Calculated properties

Compound; Space group; Case; Theory; Remark; Result; observed
triclinic Ag5AuIn4Sb4; P-1; -; r²SCAN; doubtful: the cells may differ in a second way, such as a distortion that only some of them made, so their differences needn't come from the stated change; density of states N(E) averaged over approximately EF ± 0.4 eV 0.320 states/eV per atom; -
Gadox (gadolinium oxysulphide); -; (10-11) face, 11.8 Å thick; HISS; -; EA 1.35 eV; -
tetragonal Ca2N2Rh; I4/mmm; neutral antisite Ca on the Rh sublattice, 25-atom simulation cell, with respect to the elemental phases; PET-MAD-S 1.6 (machine-learned potential); -; formation enthalpy -0.07 eV; -
trigonal CNb2Se2; P-3m1; N substituting for C, 25% N-doped; r²SCAN+D3(BJ); -; "a 3.323 Å; cell parameter along the c axis 8.995 Å; relative change in volume per atom -0.060 %"; -
rhombohedral Al3Ga2In2N7; R3m; Si substituting for Al (site 2 of 3), 11.1% Si-doped; HSE06; -; "calculated widest band gap in the vicinity of the Fermi level 1.516 eV; calculated HOMO-LUMO energy gap ΔEHL 0.000 eV"; -
hexagonal SnBr2 (tin dibromide); P63/m; (0001) face, 8.8 Å thick; r²SCAN; -; ionization potential (IP) 6.55 eV; -
TaNbV2N4; P-6m2; O substituting for N (next to 3 Ta and 3 V), 1 in 16; vdW-DF-cx; -; density of states N(E) averaged over approximately EF ± 0.4 eV 0.313 states/eV per atom; -
BaCaZn; I4mm; -; HSE06; -; "density of states N(E) averaged over approximately EF ± 0.2 eV 0.867 states/eV per atom; Fermi velocity averaged over the Fermi surface 3.925 10⁵ m/s"; -
rhombohedral BiO6Ru3; R3; Fe substituting for Ru (site 2 of 3), 1/9 substitution; PBEsol; -; "density of states N(E) averaged over approximately EF ± 0.4 eV 0.641 states/eV per atom; spin polarisation of the electronic states near the Fermi level -1.38 %; total magnetic moment per cell 3.578 μ_B; largest local spin magnetic moment μ_spin 3.421 μ_B"; -
tetragonal AuCuGe2Sr; I-4m2; -; r²SCAN; -; volume per atom 20.0 Å³/atom; -
rhombohedral MgTe (magnesium telluride); R-3m; neutral interstitial He atom, Mg-rich case, periodic cell with 28 atoms; rVV10; -; formation enthalpy 0.31 eV; -
TiTa2W8; C2/m; (001) surface, 13.7 Å film; r²SCAN+SOC; -; vacuum work function 3.98 eV; -
trigonal CoMo2Ni2Si4; P-3m1; (11-20) face, 7.5 Å thick; PBEsol; -; surface energy γ 2.06 J m-2; -
MgCdHg3S5; R3m; -; PBEsol; without LO-TO splitting; highest Γ-point phonon frequency 352 cm-1; -
monoclinic SiSe2 (silicon(IV) selenide); P21/c; Sb substituting for Se (site 2 of 4), 1/16 substitution; HSE06+D3(BJ); doubtful; calculated widest band gap in the vicinity of the Fermi level 1.102 eV; undoped SiSe2 (phase not stated): band gap = 2.4 eV
orthorhombic CGaTa3; Cmcm; Hf substituting for Ta (15-fold site), 1/18 substitution; HSE06; -; density of states N(E) averaged over approximately EF ± 0.4 eV 0.300 states/eV per atom; -
trigonal ReS7SeW3; P3m1; F substituting for S (site 7 of 7), 1/21 substitution; rVV10; -; density of states N(E) averaged over approximately EF ± 0.4 eV 0.327 states/eV per atom; -
orthorhombic AlPd2; Pnma; Mn substituting for Al, 1/8 substitution; HSE12s; -; "density of states N(E) averaged over approximately EF ± 0.4 eV 0.284 states/eV per atom; spin polarisation of the electronic states near the Fermi level 0.19 %; total magnetic moment per cell 4.793 μ_B; largest local spin magnetic moment μ_spin 4.503 μ_B"; -
monoclinic Al2Ga2NP3; Cm; (010) face, 9.1 Å thick; HSE06; -; calculated electronic band gap 1.75 eV; -
tetragonal Cs3FH2; I4/mmm; -; PET-MAD-S 1.6 (machine-learned potential); -; formation energy from the elements -1.11 eV per atom; -
SrMg5Pd2; Immm; (010) surface, 8.2 Å film; PBEsol; -; calculated electronic band gap 0.00 eV; -
orthorhombic ordered Mg0.5Zn0.5O; Pmma; B substituting for Zn (site 1 of 2), 1/8 substitution; PBEsol; -; "calculated widest band gap in the vicinity of the Fermi level 2.026 eV; calculated HOMO-LUMO energy gap ΔEHL 0.000 eV"; Mg0.5Zn0.5O (alloy, P63mc): band gap = 4.5 eV (film)
monoclinic CaLaSr2Te4; P2/m; -; r²SCAN; -; calculated electronic band gap 0.00 eV; -
Mg3Au2Ge4; C2/m; -; PBEsol; doubtful; density of states N(E) averaged over approximately EF ± 0.4 eV 0.314 states/eV per atom; -